First-principles data

crystal; space group; case; theory; remark; result; observed
Mn3Al4Cr2O12; I41/amd; -; r²SCAN; -; computed minimum direct energy gap 2.65 eV; -
Mn3Pd6Pb; C2/m; (001) surface; r²SCAN; on (001), next to Pd; "DFT-r2SCAN reaction barrier for H2S dissociation starting from the free molecule and clean surface 0.03 eV; H2S dissociation barrier relative to the adsorbed molecule at the r2SCAN level 0.31 eV; transition-state (TS) energy for H2S splitting at the r2SCAN level 0.03 eV; energy of dissociatively adsorbed H2S with adjacent fragments, using the r²SCAN functional -0.72 eV"; -
LiCo2Ni6Ga9As2; P2/m; -; GGA-PBEsol; -; E_f -0.37 eV atom⁻¹; -
Cs2NaGdH4F2; I4/mmm; -; PBEsol, at the ground state's structure; -; estimated depth of the Ce³⁺ 5d level below the conduction band edge 0.82 eV; -
Al8Mg3Sr3; Immm; -; r²SCAN; -; average volume per atom 23.5 Å³ per atom; -
Ga4Na3KTe8; C2; -; r2SCAN+rVV10; -; E_f -0.71 eV atom⁻¹; -
LiTi3S6; P-3m1; (0001) surface; r²SCAN; -; H adsorption energy (r2SCAN) 0.41 eV; -
Sn2V2Ti7C8; R-3m; -; r²SCAN; -; "Wulff shape elongation 1; equilibrium crystal shape (ECS) flatness 5.32; relative area of the most exposed facet family in the Wulff construction 73 %; area-weighted mean surface energy from the Wulff construction 0.69 J/m²; formation energy of a 5-nanometer particle -0.668 eV atom⁻¹; ECS sphericity 0.58"; -
Ni2MgO3; Immm; -; r2SCAN+U; -; "mass per unit volume 5.72 g/cc; formation energy with respect to competing phases 5 meV atom⁻¹"; -
CdHgAg4Ge2S8; P-4; -; r²SCAN; -; "mass per unit volume 5.14 g/cc; formation energy with respect to competing phases 5 meV atom⁻¹; cohesive energy 3.14 eV atom⁻¹"; -
GeO2; P2/m; -; HSE; -; computed energy band gap 3.22 eV; GeO2 (rutile, P42/mnm): band gap 4.68 eV (10 K, optical absorption)
LaAlTeO6; P-31c; -; G0W0@r2SCAN; -; computed fundamental band gap from G₀W₀ 6.57 eV; -
Li2La8Si6O24(O2); P-3; -; r²SCAN; -; "shear modulus μ 42 GPa; elastic modulus 108 GPa"; -
(130) WLa2O6 surface; Ccce; -; r²SCAN; -; surface energy per unit area 0.82 J/m²; -
RuTi16Mg15O48; R3; -; r²SCAN; -; E_f -3.15 eV atom⁻¹; -
Al3ZnGeN5; P1; -; r²SCAN; -; "mass per unit volume 4.45 g/cc; formation energy with respect to competing phases 22 meV atom⁻¹; cohesive energy 5.10 eV atom⁻¹"; -
CdTeI6; R3; -; derived from HSE06, and from the study of doping limits (r2SCAN+rVV10, against HSE06's band edges); -; Fermi energy range ΔEF between the two doping limits 0.84 eV; -
AuSc18Ga5O36; P-1; -; HSE; -; computed energy band gap 3.06 eV; -
AlGaTa3Ti4C6; P2/m; -; r²SCAN; -; average volume per atom 11.9 Å³ per atom; -
CoBO3; R-3c; -; r²SCAN; -; "mass per unit volume 5.01 g/cc; formation energy with respect to competing phases 42 meV atom⁻¹; cohesive energy 5.78 eV atom⁻¹"; -
Zn2Ga2S5; P1; -; the study of doping limits (r2SCAN, against HSE06's band edges); -; "E_pin(p-type) − E_VBM 0.98 eV; n-type doping limit below the CBM 1.15 eV; lesser of the p-type doping limit above EV and the n-type doping limit below EC 0.98 eV"; -
WHoO4Br; P-1; -; r²SCAN; -; "mass per unit volume 6.61 g/cc; formation energy with respect to competing phases -10 meV atom⁻¹"; -
Zr4GaSn3Po4; P-42m; -; r²SCAN; -; computed energy band gap 0.00 eV; -
InYAs; P4/nmm; -; r²SCAN; -; magnetic moment per atom 0.00 μ_B/atom; -
HfNbS3; C2/m; -; r²SCAN; -; "mass per unit volume 6.32 g/cc; formation energy with respect to competing phases 94 meV atom⁻¹; cohesive energy 5.80 eV atom⁻¹; DOS at the Fermi level 0.12 per eV per atom"; -
Zr6In3N4; P-6m2; -; r²SCAN; -; computed energy band gap 0.00 eV; -
MgGa2SiP4; I-4; -; r²SCAN; -; "shear modulus μ 46 GPa; elastic modulus 117 GPa"; -
VBO4; P2_1; -; r²SCAN; -; computed minimum direct energy gap 3.38 eV; -
Zr2Ge; I4/mcm; -; GGA-PBEsol; -; magnetic moment per atom 0.00 μ_B/atom; -
(001) iron palladium surface; C2/m; slab: large; RPBE; -; adsorption energy of atomic oxygen at the GGA-RPBE level 0.75 eV; -
SiN2; Pa-3; -; r²SCAN; -; "mass per unit volume 4.26 g/cc; formation energy with respect to competing phases 375 meV atom⁻¹; cohesive energy 5.37 eV atom⁻¹"; -
Lu2O2Te; Pnma; -; r²SCAN; -; "shear modulus μ 37 GPa; elastic modulus 97 GPa"; -